First-principles data

According to SevenNet-l3i5 (machine-learned potential), cubic LaAlO₃ [Pm3̄m, No. 221] has a V/N of 11.1 Å3/atom. Experiment gives it a volume of 11.11 Å³/atom (diffraction).

According to DFT-PBE, scheelite-type HfSiO₄ has a V/N of 9.9 Å3/atom. Experimentally, HfSiO4 (I41/amd) has a volume of 10.73 Å³/atom (diffraction).

According to DFT (LDA), rock-salt InSe [Fm3̄m, No. 225] has a V/N of 24.0 Å3/atom.

At the DFT-PBEsol level, Ba₂SrPbF₄Cl₂I₂ [Pm, No. 6] shows a V/N of 24.4 Å3/atom.

According to r2SCAN+rVV10, Ge₂Bi₂SeTe₄ [Cm, No. 8] has a V/N of 31.7 Å3/atom.

According to DFT-r2SCAN, zinc-blende Si₀.₅Ge₀.₅ has a V/N of 21.5 Å3/atom.

According to DFT-PBEsol, Al₃GaN₂P₂ [Pm, No. 6] has a V/N of 14.9 Å3/atom.

According to PET-MAD-S 1.6 (machine-learned potential), PbCd₂SeTe₂ [Cm, No. 8] has a V/N of 33.6 Å3/atom.

At the PET-MAD-S 1.6+D3(BJ) (machine-learned potential) level, ordered Hf₀.₅Zr₀.₅S₂ [P2/m, No. 10] shows a V/N of 22.6 Å3/atom.

At the PET-MAD-S 1.6 (machine-learned potential) level, ordered Mg₀.₈Zn₀.₂S [C2/m, No. 12] shows a V/N of 17.4 Å3/atom.

According to MACE-MPA-0 (machine-learned potential), Si3Ge2Sn [P3m1] has a V/N of 23.6 Å3/atom.

At the DFT-PBE level, AgLiS (silver lithium sulfide) [Cmcm, No. 63] shows a V/N of 19.2 Å3/atom.

At the PET-OMat-S (machine-learned potential) level, TaNO [C2/m, No. 12] shows a V/N of 13.7 Å3/atom. In experiments on TaNO (C2/m), the volume is 13.51 Å³/atom (diffraction).

At the MACE-MPA-0 (machine-learned potential) level, GeSiN₂O [Cm, No. 8] shows a V/N of 13.1 Å3/atom.

At the PET-MAD-S 1.6+D3(BJ) (machine-learned potential) level, Sb4S3Te3 [Cm] shows a V/N of 28.9 Å3/atom.

According to DFT-PBEsol, B₂PSb [P4̄m2, No. 115] has a V/N of 14.4 Å3/atom.